First-principles data

* LaOBr [P4/nmm]: M06-2X calculated lowest direct bandgap 8.021 eV; vs lab value: optical gap 5.35 eV (powder, diffuse reflectance edge)
* Cs3ClI2 [P-3m1]: TM volume 51 Å3/atom
* PdAl2 [Fm-3m], under biaxial strain of +2.4% in the (001) plane: MEAM (force field) (remark: without LO-TO splitting) highest Γ-point phonon frequency 351 1/cm
* L21 NbRu2Al, +1.6% [001] uniaxial strain: optB86b-vdW lowest q = 0 optical phonon frequency ν_opt (minus sign if imaginary) 194.6 1/cm
* Ba2Cd4P2SbAs [I4mm]: SevenNet-l3i5 (machine-learned potential) C11 50.56 GPa, C12 23.26 GPa, C13 21.19 GPa, C33 43.33 GPa, C44 -0.91 GPa
* AuAg2 [C2/m], -2.25% biaxial strain in the (001) plane, other dimensions held: DFT-HSE06 density of states within about 0.2 eV of the Fermi energy 0.218 states/eV per atom, strain energy 14.37 meV atom⁻¹, avg. in-plane stress (+ = tension) -6.215 GPa
* Ti2MnB6 [R-3m]: DFT-r2SCAN volume 8 Å3/atom
* Mg2Y [Fd-3m]: MACE-MPA-0 (machine-learned potential) volume 26 Å3/atom; vs lab value: Mg2Y (P63/mmc): volume 25.65 Å³/atom (diffraction)